Computed values

In the lab, As2Te0.5Se2.5 (alloy, amorphous) shows an optical gap of 1.13 eV (298 K, photon energy where absorption coefficient is about 8 cm-1, optical transmission). triclinic ordered As$_{2}$Te$_{0.5}$Se$_{2.5}$ [P$\bar{1}$] was studied in HSE06, where its calculated E$_{gap}$ equals 1.80 eV.
monoclinic Rb$_{3}$CoS$_{3}$ [C2/m] was studied in r²SCAN, where its net spin moment equals 0.00 μ_B/atom.
Within r²SCAN, orthorhombic BaB$_{2}$C$_{4}$ [Amm2] is found to have a net spin moment of 0.00 μ_B/atom.
Within r²SCAN, tetragonal Cs$_{2}$PdF$_{5}$ [P4/mmm] is found to have a net spin moment of 0.00 μ_B/atom.
rhombohedral PrThAsSe [R3m] was studied in r2SCAN+rVV10 (remark: 4f moments left out), where its net spin moment equals 0.00 μ_B/atom.
Within r2SCAN+rVV10, cubic Tl$_{2}$SnCl$_{6}$ [Fm$\bar{3}$m] is found to have a net spin moment of 0.00 μ_B/atom.
Cs2Ra2V3F12 [R-3] was studied in r2SCAN+U (remark: the magnetic order is undecided), where its net spin moment equals 0.16 μ_B/atom.
tetragonal CsMnFeAs$_{2}$ [P4$_{2}$/mmc] was studied in r²SCAN, where its mass per unit volume equals 5.11 g/cm3 and its cohesive energy equals 3.40 eV/atom.
SrCaTc2O6 [Pmc21] was studied in r²SCAN, where its average volume per atom equals 12.0 Å³/atom.
rhombohedral Be$_{3}$Ti$_{7}$N$_{9}$ [R3m] was studied in GGA-PBE, where its calculated E$_{gap}$ equals 0.00 eV.
orthorhombic Li$_{3}$CuO$_{2}$ [Ibam] was studied in r²SCAN, where its mass per unit volume equals 3.53 g/cm3, its energy above the lowest-energy combination of other phases equals 22 meV atom⁻¹ and its cohesive energy equals 4.01 eV/atom.
Within GGA-PBE, hexagonal TaSi$_{2}$N$_{4}$ [P$\bar{6}$m2] is found to have an E$_{f}$ of -0.98 eV/atom.
monoclinic ZnSiTe$_{3}$ [C2/m] was studied in vdW-DF3-opt2, where its E$_{f}$ equals -0.10 eV/atom.
Within r²SCAN, Sc3CoRuGa4 [P-6] is found to have an E$_{f}$ of -0.62 eV/atom.
Within r2SCAN+rVV10, Cs2AuInI6 [I4/mmm] is found to have a mass per unit volume of 5.28 g/cm3, an energy above the lowest-energy combination of other phases of 63 meV atom⁻¹ and a cohesive energy of 2.60 eV/atom.
In experiments on BaCr2O4 (Pmmn), the volume is 13.37 Å³/atom (diffraction). monoclinic BaCr$_{2}$O$_{4}$ [P2$_{1}$/m] was studied in r²SCAN, where its average volume per atom equals 13.4 Å³/atom.